With PBE, we obtain for HgIn (space group R-3m) (biaxially strained by -2.25% in the (0001) plane) a volume of 27.0 Å^3/atom. As measured, unstrained HgIn (R-3m) has a volume of 24.34 Å³/atom (diffraction).
With r2SCAN, we obtain for PdSi2Ti (space group Pmc2_1) (+1% (100) biaxial strain, out-of-plane dimension fixed) an electronic DOS in a window of about ±0.2 eV centered on the Fermi energy of 0.378 states/eV per atom.